DFT results

Compound & Symmetry & lab value & Functional & Remark & Result \\
\hline
spinel mercury chromite & - & ordered moment 1.74 μB (for Cr, assuming a single magnetic phase, at a low temperature, by neutron diffraction, on a polycrystal) & r2SCAN+U+rVV10 & - & largest local moment 2.49 μ_B; μ0M 0.86 T; energy of the lowest non-ferromagnetic order relative to the ferromagnetic state 3 meV per magnetic atom \\
Yb4Bi3 & I-43d & - & r2SCAN+rVV10 & the magnetic order is undecided & largest local moment 0.21 μ_B; μ0M 0.05 T; abs((N_↑ − N_↓)/(N_↑ + N_↓)) at EF 95 %; energy of the lowest non-ferromagnetic order relative to the ferromagnetic state -3 meV per magnetic atom \\
KNi4Te4 & I4/mmm & - & r2SCAN+rVV10 & - & largest local moment 0.57 μ_B; μ0M 0.00 T; abs((N_↑ − N_↓)/(N_↑ + N_↓)) at EF 0.0 %; energy of the lowest non-ferromagnetic order relative to the ferromagnetic state -5 meV per magnetic atom \\
RbLaV2O6 & P4/mmm & - & r2SCAN+U & - & largest local moment 0.70 μ_B; μ0M 0.00 T; energy of the lowest non-ferromagnetic order relative to the ferromagnetic state -24 meV per magnetic atom \\